First-principles data

Within PBE, BaSrTi2O6 (Amm2) is found to have a mean atomic volume of 12.9 Å³ per atom. Within GFN1-xTB (tight binding), Pt (platinum) is found to have a mean atomic volume of 17.3 Å³ per atom. When it is measured, the volume is 15.08 Å³/atom (diffraction). PtBi (platinum monobismuthide) (Pm$\bar{3}$m) was studied in PBEsol, where its mean atomic volume equals 20.9 Å³ per atom. Measurements on PtBi (P63/mmc) find a volume of 22.13 Å³/atom (diffraction). GaAlP2 (R3m) was studied in GFN1-xTB (tight binding), where its mean atomic volume equals 21.9 Å³ per atom. Within EAM (force field), Mo$_{6}$CoAg (Pm$\bar{3}$) (+0.8% biaxial strain parallel to (001)) is found to have a mean atomic volume of 16.2 Å³ per atom. trigonal trimagnesium diantimonide (+0.5% biaxial strain parallel to (11$\bar{2}$0)) was studied in PBEsol, where its mean atomic volume equals 26.0 Å³ per atom. Measurements on unstrained Mg3Sb2 (P-3m1) find a volume of 26.18 Å³/atom (diffraction). ZrWO$_{5}$ (I4mm) was studied in PBEsol+U, where its mean atomic volume equals 19.4 Å³ per atom. Within PBE, norsethite BaMgC$_{2}$O$_{6}$ (R$\bar{3}$m) (+2.25% biaxial strain parallel to (10$\bar{1}$0)) is found to have a mean atomic volume of 13.0 Å³ per atom. Experiment gives unstrained BaMgC2O6 (R-3m) a volume of 12.21 Å³/atom (diffraction). diamond-cubic Ge (Fd-3m) was studied in PBE, where its mean atomic volume equals 24.0 Å³ per atom. As measured, it has a volume of 22.64 Å³/atom (298 K, diffraction). Within r²SCAN, In2GaAlAs4 (Pmm2) is found to have a mean atomic volume of 25.5 Å³ per atom. Ba$_{3}$Ti$_{3}$O$_{8}$ (C2/m) (+1% strain applied along the [100] axis) was studied in PET-OMat-S (machine-learned potential), where its mean atomic volume equals 14.5 Å³ per atom. Within PBE+D3(BJ), MoSSe (P6$_{3}$mc) is found to have a mean atomic volume of 18.4 Å³ per atom. NiPtAg2Cu4 (P4/mmm) was studied in EAM (force field), where its mean atomic volume equals 13.6 Å³ per atom. YGaN$_{2}$ (P$\bar{4}$m2) (+1.5% strain applied along the [001] axis) was studied in PET-OMAD-S (machine-learned potential), where its mean atomic volume equals 14.5 Å³ per atom. Within PET-OMat-S (machine-learned potential), Co (Fm-3m) (-2.4% biaxial strain in the (001) plane) is found to have a mean atomic volume of 10.6 Å³ per atom. In experiments on unstrained Co (Fm-3m), the volume is 11.17 Å³/atom (diffraction). Within TPSS, body-centered cubic elemental tin is found to have a mean atomic volume of 26.8 Å³ per atom. Measurements on Sn (I41/amd) find a volume of 27.06 Å³/atom (298 K, diffraction). Within rev-vdW-DF2, trigonal elemental selenium (P3$_{2}$21) is found to have a mean atomic volume of 25.2 Å³ per atom. Experiment gives it a volume of 26.10 Å³/atom (diffraction). Within r²SCAN, InGaAlP3 (Cm) (+0.8% biaxial strain in the (100) plane) is found to have a mean atomic volume of 22.2 Å³ per atom. SnSi$_{5}$C$_{6}$ (Cm) was studied in PET-OMAD-S+D3(BJ) (machine-learned potential), where its mean atomic volume equals 11.0 Å³ per atom. In$_{2}$PSb (P$\bar{4}$m2) was studied in r²SCAN, where its mean atomic volume equals 30.0 Å³ per atom. Within PBEsol, ZrNF (zirconium nitride fluoride) (P4/nmm) is found to have a mean atomic volume of 11.9 Å³ per atom. rutile vanadium(IV) oxide (+2.4% biaxial strain parallel to (001)) was studied in PBE, where its mean atomic volume equals 10.3 Å³ per atom. Experimentally, unstrained VO2 (P42/mnm) has a volume of 9.77 Å³/atom (diffraction). TiCoGa$_{5}$ (P4/mmm) was studied in LDA, where its mean atomic volume equals 14.4 Å³ per atom. Within MACE-MPA-0 (machine-learned potential), CsAuAgCl$_{3}$ (Ama2) is found to have a mean atomic volume of 35.9 Å³ per atom. InP (indium(III) phosphide) (-3% biaxial strain parallel to (001)) was studied in GFN1-xTB (tight binding), where its mean atomic volume equals 26.0 Å³ per atom. As measured, unstrained InP (F-43m) has a volume of 25.03 Å³/atom (diffraction). Within GFN1-xTB (tight binding), ZrSe$_{3}$ (zirconium triselenide) (P2$_{1}$/m) is found to have a mean atomic volume of 22.0 Å³ per atom. In experiments on it, the volume is 23.89 Å³/atom (diffraction). Within PET-OMat-S (machine-learned potential), TiVO4 (Cmmm) (-0.5% biaxial strain in the (010) plane) is found to have a mean atomic volume of 10.4 Å³ per atom. TaSnSi$_{8}$C$_{10}$ (R3m) was studied in GFN1-xTB (tight binding), where its mean atomic volume equals 11.7 Å³ per atom. Ge2SnSiO8 (Pm) (-1% biaxial strain in the (001) plane) was studied in PBEsol, where its mean atomic volume equals 9.6 Å³ per atom. Within optB88-vdW, BaAlSiH (P3m1) is found to have a mean atomic volume of 21.3 Å³ per atom. Ba2TiMoO6 (#123) was studied in CHGNet 0.3.0 (machine-learned potential), where its mean atomic volume equals 13.8 Å³ per atom. SiGe$_{5}$N$_{8}$ (Pm) (-0.75% biaxial strain parallel to (010)) was studied in r²SCAN, where its mean atomic volume equals 11.9 Å³ per atom.